Task: estimate the PBE+D3 result for PbSi4C5 [R3m, No. 160] (+1% uniaxial strain along [0001]).
Answer: mean atomic volume 12.0 Å^3/atom

Q: What does PBE+D3(BJ) give for TaMoS4 [P-6m2]?
A: The mean atomic volume is 18.0 Å^3/atom.

Q: What does DFT (PBEsol) give for spinel nickel cobalt oxide [Fd-3m, No. 227]?
A: The mean atomic volume is 9.0 Å^3/atom.

Q: What does r2SCAN meta-GGA give for gold?
A: The mean atomic volume is 17.6 Å^3/atom.
Experiment gives it a volume of 16.96 Å³/atom (diffraction).

Task: estimate the AM05 result for indium mononitride.
Answer: mean atomic volume 15.9 Å^3/atom
As measured, InN (P63mc) has a volume of 15.39 Å³/atom (diffraction).

Task: estimate the CHGNet 0.3.0 (machine-learned potential) result for HfNbO4 [R-3m] (+1.2% uniaxial strain along [0001]).
Answer: mean atomic volume 10.9 Å^3/atom

Task: estimate the r2SCAN meta-GGA result for β-tin-type indium monoantimonide [I-4m2, No. 119].
Answer: mean atomic volume 27.6 Å^3/atom
Experiment gives InSb (F-43m) a volume of 34.12 Å³/atom (diffraction).

Q: What does r2SCAN meta-GGA give for Ba2InSbO6 [P4/mmm, No. 123]?
A: The mean atomic volume is 14.5 Å^3/atom.

Q: What does CHGNet 0.3.0 (machine-learned potential) give for CoCdZn4O6 [R3]?
A: The mean atomic volume is 13.1 Å^3/atom.

Task: estimate the rev-vdW-DF2 result for SnGeO2 [P4/nmm, No. 129] (-0.8% biaxial strain in the (001) plane).
Answer: mean atomic volume 15.9 Å^3/atom

Q: What does MACE-MPA-0 (machine-learned potential) give for In3GaN4 [Pm, No. 6] (+3% uniaxial strain along [010])?
A: The mean atomic volume is 15.1 Å^3/atom.

Q: What does PET-OMat-S+D3(BJ) (machine-learned potential) give for Ga2TeSe [P3m1, No. 156]?
A: The mean atomic volume is 27.1 Å^3/atom.